Simulation summary

| compound | space group | system | theory | largest local spin magnetic moment μ_spin [Bohr magnetons] | observed |
|---|---|---|---|---|---|
| Cr3Ni2O14Sr5 | #12 | - | PBE+U | 2.000 | - |
| Li2NiO8W2 | #2 | (010)-plane biaxial strain: -1% | LDA+U | 1.770 | unstrained Li2NiO8W2 (triclinic, P-1): ordered moment 1.8 μB (for Ni, 1.5 K, neutron powder diffraction) |
| CsKCo2F8 | P4/nmm | - | PBE+U | 3.230 | - |
| O8TaTi3 | #10 | - | DFT-HSE06 | 0.372 | - |
| Ag2MnS4Sn | #121 | (001)-plane biaxial strain: +2% | DFT (LDA) | 3.917 | - |
| Au2F8Fe | #14 | - | DFT-r2SCAN | 3.930 | - |
| NbO8TiV2 | #65 | (100)-plane biaxial strain: +1.2% | DFT-HSE06 | 1.173 | - |
| CuHfMnP | #141 | - | DFT-PBE | 2.720 | - |